B(10-11) [R-3m] covered by BaSe3(100) [P-421m] by r2SCAN+rVV10 with HSE06 band edges => VBM of BaSe3 relative to B -0.981 eV, CBM of BaSe3 relative to B -1.18 eV
BaAg5(0001) [P6/mmm]/Cu(111) [Fm-3m] stack by r2SCAN+rVV10 => work of separation per unit area 2.36 J m-2, minimum interfacial distance 2.48 Å, work function difference (BaAg5 minus Cu) -0.778 eV
1L MoTe2 in contact with Ag(111) by r2SCAN+rVV10 with HSE06 band edges (remark: this method failed a lab check: a barrier's change between two contacts, against spectra) => Schottky barrier to the conduction band 0.431 eV, Schottky barrier to the valence band 0.945 eV
In2Si2O7(110) [C2/m] covered by GeAsSe(001) [Pnna] by r2SCAN+rVV10 with HSE06 band edges => VBM of GeAsSe relative to In2Si2O7 2.30 eV, CBM of GeAsSe relative to In2Si2O7 -0.197 eV
W2C(101) [Pbcn]/SrV2O6(100) [Pnma] stack by r2SCAN+rVV10 => minimum interfacial distance 1.85 Å, interfacial dipole shift -2.06 eV
RbNdS2(10-14) [R-3m] contacted by Ru(0001) [P63/mmc] by r2SCAN+rVV10 with HSE06 band edges (remark: this method failed a lab check: a barrier's change between two metals on one substrate; 4f levels left out) => Schottky barrier to the conduction band 0.327 eV, Schottky barrier to the valence band 2.75 eV
C2/m CoGe(001) on Cmce BaSiN2(010) by r2SCAN+rVV10 with HSE06 band edges (remark: this method failed a lab check: a barrier's change between two metals on one substrate) => Schottky barrier to the conduction band 2.77 eV, Schottky barrier to the valence band 1.36 eV
CaS(100) [Fm-3m] covered by Ca3SnO(110) [Pm-3m] by r2SCAN+rVV10 with HSE06 band edges => VBM of Ca3SnO relative to CaS 3.66 eV, CBM of Ca3SnO relative to CaS 0.506 eV
CaCl2(100) [Pnnm]/Si(111) [Fd-3m] stack, coincidence cell 3 by r2SCAN+rVV10 => minimum interfacial distance 2.19 Å
ZnAs (space group Pbca) by HSE06 => theoretical direct band gap 1.39 eV, theoretical Eg (with SOC) 0.90 eV; vs measured: band gap 0.9 eV (diffuse reflectance)
VTc(100) [Pm-3m]/SiC2N4(100) [Pn-3m] stack by r2SCAN+rVV10 => minimum interfacial distance 1.95 Å, interfacial dipole shift -2.07 eV
ZnTe(110) [F-43m]/AgAlSe2(101) [I-42d] stack by r2SCAN+rVV10 => work of separation per unit area 0.257 J m-2, minimum interfacial distance 2.45 Å, interfacial dipole shift -0.374 eV